How well do first-principles methods describe C4H10N2O10Zn (C2/c)?

Volume. In the lab it is 8.90 Å³/atom (293 K, diffraction). Calculations give 8.73 Å³/atom with r2SCAN+rVV10.